FeNiSb (P-62m, no. 189) was studied in MS-PBEl (remark: not the ground state), where its magnetic moment equals 0.76 μB per atom. Measurements on FeNiSb (C1_b half-Heusler, F-43m) find a saturation moment per atom of 0.787 μB.
Ni2GeO4 (Fd-3m) was studied in PBEsol+SOC, where its magnetic moment equals 0.57 μB per atom.
Mn3PtN (P-4m2) was studied in HSE12, where its magnetic moment equals 0.00 μB per atom.
Within r2SCAN meta-GGA, Al2CoNb (I4/mmm, no. 139) (spins ferromagnetic) is found to have a magnetic moment of 0.87 μB per atom.
Within HLE17, Ni2NpSn2 (I4/mmm, no. 139) is found to have a magnetic moment of 0.00 μB per atom.
Co2Ni3Pt4 (C2/m, no. 12) was studied in BEEF-vdW, where its magnetic moment equals 0.78 μB per atom.
Within GGA-PBEsol, AsTeU (P4/nmm, no. 129) (+4.5% biaxial strain in the (001) plane) is found to have a magnetic moment of 0.72 μB per atom. Experiment gives unstrained AsTeU (I4/mmm) a saturation moment per atom of 0.43 μB (magnetization).
Within GGA-PBEsol, Fe3CoMn2 (C2/m) (-1.6% biaxial strain in the (001) plane) (remark: doubtful) is found to have a magnetic moment of 0.17 μB per atom.
Fe13Ge3 (Pm-3m, no. 221) was studied in HSE06 hybrid DFT, where its magnetic moment equals 2.35 μB per atom.
Within rVV10, CoO (F-43m) (spins parallel) is found to have a magnetic moment of 1.31 μB per atom.
Al2CoCuIr2Ti2 (P-4m2, no. 115) (spins parallel) was studied in DFT-LDA, where its magnetic moment equals 0.14 μB per atom.
HfVS3Te (P3m1) was studied in DFT-LDA, where its magnetic moment equals 0.18 μB per atom.
CoFeNi5Pd4 (Cm, no. 8) (+3% biaxial strain in the (001) plane, other dimensions held) was studied in GGA-PBEsol, where its magnetic moment equals 0.86 μB per atom.
Within GGA-PBEsol, CrCs2H6Li (P-3m1, no. 164) (spins ferromagnetic) is found to have a magnetic moment of 0.30 μB per atom.
double perovskite IrLa2O6Zn was studied in optB88-vdW, where its magnetic moment equals 0.09 μB per atom.
Within r2SCAN meta-GGA, Ni2O3Sr (Cmmm, no. 65) (remark: doubtful) is found to have a magnetic moment of 0.13 μB per atom.